Calculated properties

formula; space group; case; functional; remark; result; observed
alpha-silicon nitride; -; under biaxial strain of -3% in the (0001) plane; GFN1-xTB (tight binding); -; conduction-band effective mass 1.09 m_0; Si3N4 (amorphous): electron mass = 0.5 m_e (film, approximate value)
monoclinic Cs3KAg2As2; Pm; -; DFT-PBE; -; bulk elastic modulus 15 GPa; -
cubic PbSi3C4; P-43m; -; DFT-r2SCAN; doubtful: it includes the strain energy of another functional's geometry; ΔE vs. Amm2 order -32.27 meV/atom; -
monoclinic KInP2S7; C2; -; HSE06@PBE; -; calculated E_gap 3.1 eV; -
SiGe; P3m1; +1.5% shear strain between [1-100] and [0001]; rSCAN; -; conduction-band effective mass 0.24 m_0; -
Al2PAs; Cm; at 6 GPa; DFT-PBEsol; doubtful; conduction-band effective mass 0.30 m_0; -
tetragonal copper(II) selenide; P4/nmm; -; PBE+SOC; -; density of electronic states g(E) within roughly 0.2 eV on either side of the Fermi level 0.682 states/eV per atom; -
WMoSe4; -; sheet; DFT-HSE06; -; electron affinity χ 3.4 eV; -
rhombohedral PbMg3S4; R3m; lattice parameters set to PbCd3S4 values; DFT-PBEsol; -; "average nearest-neighbour interatomic distance 2.550 angstrom; average distance from the Mg site to its 4 nearest neighbors 2.519 angstrom"; -
trigonal HfSi3C2Ge2; P3m1; at a pressure of 15 GPa; DFT-PBEsol; -; density of electronic states g(E) within roughly 0.2 eV on either side of the Fermi level 0.260 states/eV per atom; -
hexagonal Ba2H3NO6; P-62m; -; DFT-PBEsol; -; atomic volume 13 A^3/atom; volume = 13.09 Å³/atom (150 K, diffraction)
GeSi4C5; I-4m2; +2.4% uniaxial strain along [110]; PET-OMat-S+D3(BJ) (machine-learned potential); -; atomic volume 11 A^3/atom; -
tetragonal AlGaB2N4; P-42m; -; MACE-MPA-0 (machine-learned potential); without LO-TO splitting; highest Γ-point phonon frequency 862 cm^-1; -
orthorhombic hafnium silicate; Cmmm; -; DFT-PBEsol; -; heat of formation -3.1 eV per atom; HfSiO4 (hafnon (zircon structure), I41/amd): formation enthalpy = -2050.6 kJ/mol (298 K, drop solution calorimetry)
orthorhombic WRe; Cmmm; under biaxial strain of +1% in the (100) plane; EAM (force field); -; atomic volume 15 A^3/atom; -
CoNi3GeSi3; Pm; -; PW91; -; density of electronic states g(E) within roughly 0.2 eV on either side of the Fermi level 0.275 states/eV per atom; -